Simulation summary

Crystal, Space group, Functional, Net moment [μB/atom], observed
KCeSe2, R-3m, r²SCAN+rVV10, 0.25, "saturation moment per atom 0.25 μB (in a saturating field, in the basal plane, 0.42 K, isothermal magnetization)"
Rb7GdFe6O2(PO4)8, P-1, r²SCAN+U, 0.12, -